DFT results

| crystal | symmetry | method | calculated energy band gap [eV] | experiment |
|---|---|---|---|---|
| CaKAs | #129 | DFT-r2SCAN | 1.92 | - |
| Cs2RbAl2AsSe3 | P21/m | r2SCAN+rVV10 | 2.15 | - |
| Cu₃Ba₂O₆ | #94 | DFT-r2SCAN | 0.33 | - |
| LiGeSe₂ | #14 | DFT-HSE06 | 2.26 | LiGeSe2 (P-1): band gap 2.08 eV (UV-visible-NIR diffuse reflectance) |